Computed values

According to r2SCAN meta-GGA, Nb6V7 (R-3m) has a volume of 16 Å³/atom.

According to HSE06+D3, AsO₂ (C2/m) has a volume of 13 Å³/atom. In the lab, AsO2 (Pnma) shows a volume of 13.63 Å³/atom (diffraction).

According to HSE06 hybrid DFT, InGa2AlSb4 (P-42m) has a volume of 30 Å³/atom.

According to r²SCAN+D3(BJ), Al₆MoO₁₂ (R-3) has a volume of 9 Å³/atom.

According to DFT (PBEsol), IrLi₂Mg (I4/mmm) has a volume of 15 Å³/atom.

At the mBEEF level, CrTe₂ (C2/m) (parallel spin configuration) shows a volume of 27 Å³/atom.

According to DFT-LDA, C₁₈H₁₂Br₄ (P-1) has a volume of 12 Å³/atom.

According to DFT (PBEsol), Cl₅Cs₂OTa (I4mm) has a volume of 29 Å³/atom.